Within DFT (r2SCAN), tantalum tetratelluride (No. 130) is found to have a shear modulus of 24 GPa and a Young's modulus of 61 GPa.
Within r2SCAN+rVV10, CuInZr2S6 (P21/m) is found to have a shear modulus of 24 GPa and a Young's modulus of 62 GPa.
Cs₂SnF₄ (No. 139) was studied in hybrid DFT (HSE06), where its computed least direct gap equals 3.12 eV and its computed band gap with spin-orbit coupling equals 3.03 eV.
Cu₂GeSe₂S (No. 44) was studied in DFT (r2SCAN), where its net magnetic moment equals 0.00 μB per atom.
Within DD-RSH-CAM, LuBi3O6 (R-3) is found to have a computed band gap by DD-RSH-CAM of 4.33 eV.
Ba5In2Ga2Sn4Br2 (R-3m) was studied in r2SCAN+rVV10, where its shear modulus equals 19 GPa and its Young's modulus equals 48 GPa.
fergusonite erbium orthotantalate (No. 15) was studied in DFT (r2SCAN), where its volume equals 11.9 Å³ per atom. Experiment gives ErTaO4 (P2/c) a volume of 12.17 Å³/atom (diffraction).
Within r2SCAN+rVV10, the (010) surface of MgCd2Se3 (Imm2) is found to have an ionization potential of 6.31 eV.